Computed values

Crystal	Space group	System	experiment	Theory	Remark	Result
Mg₄ZnSe₅ (11-20)	R3m	-	-	r²SCAN+rVV10	-	ionization potential (IP) 6.20 eV
Ba₂YInTe₅	Cmc2₁	-	band gap 1.36 eV (powder, diffuse reflectance)	HSE06 hybrid DFT	-	calculated minimum direct band gap 1.45 eV; calculated Eg (with SOC) 1.18 eV
Ca₂Nb₃O₈ (110)	C2/m	-	-	r2SCAN meta-GGA	-	ionization potential (IP) 3.55 eV
bixbyite In2O3	Ia-3	start: r²SCAN	band gap 2.8 eV (cubic, direct)	GW (G0W0@r²SCAN)	-	calculated VBM–CBM gap 2.90 eV
Sn(CO₃)₂ (0001)	R-3	-	-	r²SCAN+rVV10	-	surface energy γ 0.13 J/m2
UPt₂Ga	P6₃/mmc	-	-	r2SCAN meta-GGA	-	crystallographic density Dx 15.18 g/cc; ΔE vs. competing phases -28 meV per atom; E_coh per atom 5.81 eV atom⁻¹; density of states at the Fermi energy 0.69 per eV per atom
Cu₂ZnSnTe₂Se₂	P1	-	-	r2SCAN meta-GGA	-	shear modulus G 26 GPa; elastic modulus (E) 67 GPa
Ti₂AlN	P6₃/mmc	-	-	r²SCAN, for its lowest face	-	surface energy 1.87 J/m2; work function 3.95 eV
SnGeTe3	P-31m	-	-	r2SCAN meta-GGA	-	B0 19 GPa
triclinic BiNbO₄	-	-	optical gap 3.36 eV (at an unstated temperature, by diffuse reflectance, on a polycrystal)	HSE06 hybrid DFT	-	calculated VBM–CBM gap 3.83 eV
ZrTi₄N₆	Cmcm	oxygen interstitial (Oᵢ)	-	r2SCAN meta-GGA	-	binding energy of an extra oxygen atom to the host lattice -0.43 eV; volume occupied by a single inserted O atom 17.7 Å^3; change in total magnetic moment of the cell on adding one O atom 0.00 μB
Au₅Ga₂	C2/c	-	-	r2SCAN meta-GGA	-	ΔEf -0.10 eV atom⁻¹
Mg5Te4S	I-4m2	-	-	DD-r²SCANH with spin-orbit coupling	-	calculated VBM–CBM gap 3.57 eV
Ru₂SeS₃	P2₁	arsenic dopant on a selenium site (AsSe)	-	a hydrogen-like model (on r²SCAN's band mass)	a hydrogen-like estimate	energy separation between the deepest defect level and the nearest band edge 0.08 eV; depth of the impurity acceptor level above the top of the valence band 0.08 eV
triclinic Sr₂V₂O₇ (010)	-	-	-	r2SCAN meta-GGA	-	surface energy γ 0.44 J/m2
Li2HgSiSe4	I-42m	-	-	r2SCAN meta-GGA	-	ΔEf -0.84 eV atom⁻¹
antiperovskite Mn3RhN	Pm-3m	-	-	r2SCAN meta-GGA	-	ΔEf -0.51 eV atom⁻¹
La₆Fe₉Al₄As	I4/mcm	-	-	r2SCAN meta-GGA	-	average volume per atom 20.3 Å³/atom
Ti₆AuZn	Pm-3	-	-	r²SCAN+rVV10	-	ΔEf -0.25 eV atom⁻¹
HfZrO₄	P-4m2	lithium interstitial (Liᵢ)	-	the study of a defect (r²SCAN, against HSE06's band edges)	-	defect formation energy E_f (EF at midgap, most favorable chemical potentials) -0.22 eV; energy to form the interstitial from its elemental reservoir at a mid-gap Fermi level -0.83 eV
Gd₃YO₆	Ia-3	-	-	r2SCAN meta-GGA	-	Wulff-averaged surface energy 1.00 J/m2; flatness of the Wulff construction 1; Wulff shape elongation 1; E_f of a 5 nm nanoparticle -3.621 eV atom⁻¹
Ba₄Ag	P4/nbm	-	-	r2SCAN meta-GGA	-	crystallographic density Dx 4.03 g/cc; E_coh per atom 2.25 eV atom⁻¹; density of states at the Fermi energy 1.20 per eV per atom
Cd₄Al₆O₁₂Te	I-43m	-	-	r²SCAN+rVV10	-	electron DOS mass 0.35 m0; density of states effective mass of holes mdh 26.37 m0; minimum interband spacing to the next-higher band over near-edge electron states 2.40 eV; minimum directional electron effective mass 0.35 m0; m*e along the heaviest axis 0.35 m0; energy of the lowest opposite-spin conduction state above the conduction band minimum 0.00 eV
Hf3TiN	C2/m	dilute Nb solute	-	r2SCAN meta-GGA	-	dissolution energy of niobium 0.13 eV; niobium solution energy E_sol at saturation 0.13 eV; volume change per Nb solute atom -3.3 Å^3
La₃Ni₄Si₄	Immm	-	-	r2SCAN meta-GGA	-	average formation energy E_f for a vacancy set 1.67 eV
orthorhombic SrZrO₃	Pnma	-	-	PBEsol ΔSCF, scaled to measurement	-	estimated position of the lowest-energy 4f–5d absorption of trivalent cerium 3.93 eV
cubic perovskite RbPaO₃	-	-	-	HSE06 hybrid DFT	-	calculated VBM–CBM gap 4.97 eV
PtAg₂	P-3m1	-	-	r2SCAN meta-GGA	-	B0 154 GPa
Ag₂HgSiTe₂Se₂	C2	-	-	HSE06 hybrid DFT	-	calculated VBM–CBM gap 1.01 eV
Cu₂HgIn₂S₅	C222₁	-	-	r²SCAN+rVV10	-	shear modulus G 23 GPa; elastic modulus (E) 61 GPa
KTlGeTe₅	I4/mcm	-	-	r²SCAN+rVV10	-	average volume per atom 32.8 Å³/atom
Fe₂Co₃Ga (10-14)	P-3m1	-	-	RPBE	-	adsorption energy of atomic hydrogen at the GGA-RPBE level -0.60 eV